DFT results

delafossite CuScO$_{2}$ (R-3m), +1.5% biaxial strain in the (0001) plane by HSE06 => electron effective mass 0.69 electron masses
Ti2PtCuAl2 (P-6m2) by r²SCAN+SOC => calculated band gap 0.00 eV
tetragonal Zn$_{2}$WZr$_{5}$ (I4/mmm) by PBEsol (remark: without LO-TO splitting) => highest zone-center phonon 194 cm⁻¹
monoclinic FeMn$_{5}$ (Cm), +0.8% biaxial strain in the (100) plane by r2SCAN => longest distance from Mn to its first shell of neighbours 2.482 Å, strain normal to the (100) plane -0.676 %
CsCuBr3 (I4/mmm) by PBEsol => volume 29.1 Å³ per atom; vs lab value: CsCuBr3 (C2221): volume 30.98 Å³/atom (diffraction)
orthorhombic ReLi$_{3}$O$_{4}$ (Imm2) by PBEsol => density 4.792 g/cm³, mean distance to the nearest neighbour 1.890 Å, lattice constant a 6.230 Å, lattice constant b 7.546 Å, lattice constant c 3.995 Å, mean distance from the Li site to its first shell of neighbours 2.006 Å
monoclinic Hg$_{2}$Sn$_{4}$S$_{3}$Te$_{3}$ (Pm), at 1 GPa by PBEsol => hole mass (harmonic mean over directions) 0.354 m_e
FeNi5 (P4/mmm) by HSE06 => magnetic moment 1.12 μB per atom
trigonal MoVSiC$_{3}$ (P3m1) by r2SCAN => formation energy 0.10 eV per atom
orthorhombic CrAs$_{2}$ (Pnnm) by rSCAN (remark: not the ground state; doubtful: it includes the strain energy of another functional's geometry) => energy relative to the C2/m structure -188.8 meV/atom
TaSi3CGe3 (P3m1) by PET-OMAD-S (machine-learned potential) (remark: without LO-TO splitting) => highest zone-center phonon 635 cm⁻¹
orthorhombic Al$_{4}$PdNiMn$_{2}$ (Pmmm), +1.5% biaxial strain in the (001) plane by PBEsol => magnetic moment 0.52 μB per atom
Ru3AlCo3 (R3m) by r2SCAN (remark: not the ground state; doubtful) => volume 12.9 Å³ per atom
Mo2WGe2 (P4/mbm) by LDA (VWN) => density of states within about 0.2 eV of the Fermi level 0.790 states/eV per atom
hexagonal ScRbTe$_{2}$ (P6$_{3}$/mmc) by r2SCAN => electron effective mass 0.68 electron masses
Zn2SSe (Cm), -1% uniaxial strain along [100] by PBEsol => volume 20.7 Å³ per atom
MgZnHg4Te6 (Cm) by HSE06 => formation energy -0.45 eV per atom
Ca3Al2In4 (C2/m) by PBEsol => formation energy -0.38 eV per atom
orthorhombic Ta$_{3}$V$_{2}$TiGe$_{3}$ (Amm2), +6.75% shear strain between [001] and [100] by PBEsol => density of states within about 0.2 eV of the Fermi level 0.933 states/eV per atom, spin polarisation near the Fermi level 14.31 %, largest spin moment on one atom 0.706 μB, energy relative to the unstrained cell 27.17 meV/atom, shear stress 8.219 GPa
rhombohedral Al$_{4}$Fe$_{2}$Mn (R-3m), at 10 GPa by PBEsol (remark: doubtful) => density of states within about 0.4 eV of the Fermi level 0.433 states/eV per atom, largest spin moment on one atom 2.694 μB
trigonal Zn$_{5}$MgSe$_{2}$Te$_{4}$ (P3m1), +0.75% uniaxial strain along [1-100] by vdW-DF3-opt2 => calculated band gap 0.57 eV
tetragonal Ta$_{2}$CuO$_{6}$ (P4$_{2}$/mnm) by HSE06 (remark: doubtful: it includes the strain energy of another functional's geometry) => formation energy -2.44 eV per atom
TiAl5TaMn2 (Cm) by PBEsol => density of states within about 0.2 eV of the Fermi level 0.693 states/eV per atom
tetragonal RuNb$_{2}$ (I4/mmm) by SCAN+rVV10 => density of states within about 0.2 eV of the Fermi level 0.818 states/eV per atom, mean Fermi velocity 4.254 10⁵ m/s